## InGa4As5 (R3m)
r2SCAN meta-GGA results
cell volume per atom: 24 Å³ per atom

## SrS2 (I4/mcm)
r2SCAN meta-GGA results
cell volume per atom: 24 Å³ per atom

## ScPt2Zn3 (P6/mmm)
HSEsol results
cell volume per atom: 16 Å³ per atom

## In4NAs2P (P3m1)
HISS results
cell volume per atom: 24 Å³ per atom

## epsilon-InSe (P-6m2), uniaxially strained by -1% along [0001]
r2SCAN+D3(BJ) results
cell volume per atom: 29 Å³ per atom

## NiBa3O4 (R-3c), uniaxially strained by -1.2% along [11-20]
r2SCAN meta-GGA results
cell volume per atom: 18 Å³ per atom

## La2NiSn3 (Pmm2)
r2SCAN+rVV10 results
cell volume per atom: 27 Å³ per atom

## BiPbO2F (P2_1/m), uniaxially strained by +0.75% along [001]
r2SCAN meta-GGA results
cell volume per atom: 18 Å³ per atom

## SnCdAgCuSSe3 (P1)
PET-OMAD-S (machine-learned potential) results
cell volume per atom: 25 Å³ per atom

## Y3SbTe2 (Immm)
DFT (PBEsol) results
cell volume per atom: 28 Å³ per atom

## PdLaGe (I4_1md)
HSE12s results
cell volume per atom: 23 Å³ per atom

## Au2Ti (I4/mmm)
r2SCAN meta-GGA results
cell volume per atom: 17 Å³ per atom
experimental value: volume 16.74 Å³/atom (diffraction)